DFT results

At the DFT (PBEsol) level, Hf₂ZrVZn₂Ga₂ (C222) shows a computed electronic band gap of 0.0 eV.

According to DFT (PBEsol), NaLiZnPbSe₄ (Pc) has a lowest zone-center optical phonon frequency (negative if imaginary) of 31.11 cm⁻¹.

According to AFQMC, NaLiCl₂ (Amm2) has an atomisation energy per atom of 3.394 eV/atom.

According to PET-OMAD-S (machine-learned potential), RhAgCu₄ (P4/mmm) has a formation energy of 0.1 eV/atom.

At the HSE06 hybrid DFT level, Mg₃HgS₄ (Cmmm) ([100]–[010] shear strain: +5.4%) (remark: without LO-TO splitting) shows a highest Γ-point phonon frequency of 320 cm⁻¹.

According to DFT (PBEsol), Ta₂NbVN₄ (Pmm2) has a Debye temperature from elastic wave velocities of 701.9 K.

At the HSE06 hybrid DFT level, Ge₃Si₇ (Imm2) (+1% strain along the [010] axis, no transverse cell relaxation) shows a lowest zone-center optical phonon frequency (negative if imaginary) of 85.27 cm⁻¹.

According to MS-PBEl, cubic BaPbO₃ (Pm-3m) has a V/N of 16 Å³/atom. As measured, BaPbO3 (C2/m) has a volume of 15.47 Å³/atom (diffraction).

According to vdW-DF2, beta-TaNO (P2₁/c) ((001) in-plane biaxial strain of -2%) has an E_strain of 14.40 meV/atom and a direction-averaged in-plane stress σip (positive for tension) of -10.21 GPa.

According to HSE06 hybrid DFT, TiPd7 (Fm-3m) has a V/N of 15 Å³/atom.

According to HSE06 hybrid DFT, cubic BaZrO₃ (Pm-3m) has a computed min. direct gap of 4.987 eV. In the lab, BaZrO3 (Pm-3m) shows a smallest direct gap of 4.86 eV (cubic perovskite, UV-visible transmittance).

According to HSE06 hybrid DFT, CsKAgSb (P21/m) (-1.2% biaxial strain in the (001) plane) has a lowest zone-center optical phonon frequency (negative if imaginary) of 42.51 cm⁻¹.

At the r2SCAN+rVV10 level, CrGa₂S₄ (P-3m1) shows a V/N of 20 Å³/atom.

According to vdW-DF3-opt1, CdZn₄SSe₄ (R3m) has a reciprocal of the direction-averaged inverse hole effective mass of 0.286 m_0.

According to r2SCAN+D3(BJ), CuAgAl₂C₂O₂Cl₈ (P1) (-0.75% axial strain in the [010] direction) has a unit-cell edge length a of 6.898 Å, a b lattice parameter of 6.924 Å, a c-axis length of 8.519 Å, a ρ_calc of 2.488 g/cc, a mean NN distance of 1.862 Å and a shortest O–X distance (X in the first shell) of 1.124 Å.

According to DFT-LDA, chalcopyrite CdSnAs₂ (I-42d) has a formation energy of -0.1 eV/atom. When it is measured, the formation enthalpy is -60.7 kJ/mol, or -0.157 eV/atom.

According to DFT (PBEsol), cinnabar (HgS) has a stiffness matrix element C44 of 18.18 GPa, a Poisson's ratio (Voigt–Reuss–Hill average) of 0.242, a polycrystalline longitudinal sound velocity of 2.236 km s⁻¹, a vt (polycrystal) of 1.305 km s⁻¹ and a Debye temperature from elastic wave velocities of 150.8 K. Measurements on it find a C44 of 21.4 GPa (cinnabar, single crystal), a longitudinal speed of sound of 2.4 km/s (cinnabar) and a transverse speed of sound of 1.27 km/s (cinnabar). Measurements on HgS (phase not stated) find a Debye temperature of 152 K (calorimetric, extrapolated to 0 K).

According to r2SCAN meta-GGA, CuSbS (Pnma) (on the lattice of CuSbSe) has a computed electronic band gap of 0.0 eV.

According to r2SCAN+rVV10, rhombohedral graphite (C) (R-3m) (-2% uniaxial strain along [11-20]) (remark: without LO-TO splitting) has a highest Γ-point phonon frequency of 1655 cm⁻¹. As measured, unstrained C (diamond, Fd-3m) has a highest zone-centre phonon of 1332 cm⁻¹ (single crystal, T2g, Raman).

According to DFT (PBEsol), Ca₄MgZnP₂As₂ (Cm) has a polycrystalline longitudinal sound velocity of 5.399 km s⁻¹, a vt (polycrystal) of 3.163 km s⁻¹ and a Debye temperature from elastic wave velocities of 366.9 K.

At the DFT (PBEsol) level, BaAuCuGe₂ (I-4m2) shows a product of resistivity and electron mean free path along the c direction of 12.51 10⁻¹⁶ Ω m².

According to rVV10, ZnPb₃O₄ (Pmm2) (fixed ZnSn₃O₄ cell) has a computed min. direct gap of 1.371 eV.

At the r2SCAN meta-GGA level, Ni₃Pb (Pm-3m) (remark: without LO-TO splitting) shows a highest Γ-point phonon frequency of 228 cm⁻¹.

At the HSE06+BSE level, Cs₂LiInCl₆ (P-3m1) (+1.5% axial strain in the [1-100] direction) shows an Eb (lowest direct exciton) of 1.381 eV, an excitation energy of the lowest-lying bright excitonic state of 4.139 eV and a n at 589 nm including e–h interaction of 1.808.